Calculated properties

Calculations on orthorhombic YPdGeSi in Cmcm, no. 63 with r2SCAN+rVV10 yield a plasma frequency along a of 5.54 eV, a plasma frequency along b of 2.65 eV, a plasma frequency along c of 5.52 eV and a highest plasma frequency of any direction of 5.54 eV. With r²SCAN, we obtain for orthorhombic Fe2Ni in Immm, no. 71 a shear modulus of 75 GPa and a Young's modulus of 198 GPa. With r²SCAN, we obtain for tetragonal Mg36Bi12N11 in P4/mmm, no. 123 a formation energy of -0.59 eV/atom. Calculations on a (0001)-oriented surface of rhombohedral Na6LaBi3 in R-3m, no. 166 with r²SCAN yield a surface energy of 0.33 J/m2. Calculations on hexagonal KGaAl2SnP4 in P63mc, no. 186 with r2SCAN+rVV10 yield a formation energy of -0.57 eV/atom. With PBEsol, we obtain for trigonal zirconium nitride in P-3m1, no. 164 a volume of 11.8 Å³/atom. Measurements on ZrN (Fm-3m) find a volume of 11.99 Å³/atom (diffraction). With r²SCAN, we obtain for hexagonal TaRu7 in P-6m2, no. 187 a shear modulus of 165 GPa and a Young's modulus of 422 GPa. With r²SCAN, we obtain for the (101) surface of LaNiC in P42/mmc (no spin) a work function of 2.79 eV. Calculations on a (105)-oriented surface of tetragonal tantalum phosphide in I41md, no. 109 with r²SCAN yield a surface energy of 2.57 J/m2. With r²SCAN, we obtain for a (110)-oriented surface of spinel zinc gallate in Fd-3m, no. 227 a surface energy of 1.74 J/m2. With r2SCAN+rVV10, we obtain for Sn2Sb in I41/amd a bulk modulus of 58 GPa. Calculations on tetragonal Cu2BeSiSe4 in I-4, no. 82 with DD-RSH-CAM with spin-orbit coupling yield a theoretical excess of the least direct gap over the band gap by DD-RSH-CAM of 0.04 eV. Calculations on SrCu9Zn4 in I4/mcm with r²SCAN yield a net magnetic moment of 0.00 μB/atom. Calculations on orthorhombic NaMgBSe3 in Pnma, no. 62 with HSEsol yield an electronic permittivity of 4.25, a lowest optical vibration at Γ of 17 cm⁻¹ and a highest vibration at Γ, with the longitudinal shift of 793 cm⁻¹. Calculations on IrAsS in Pca21 (temperature: 300) with r2SCAN+rVV10 yield a lattice thermal conductivity along c at 300 K by the Boltzmann equation in r2SCAN of 40.67 W/(m K). With r²SCAN, we obtain for CdSbAs in Pna21 a formation energy of -0.11 eV/atom.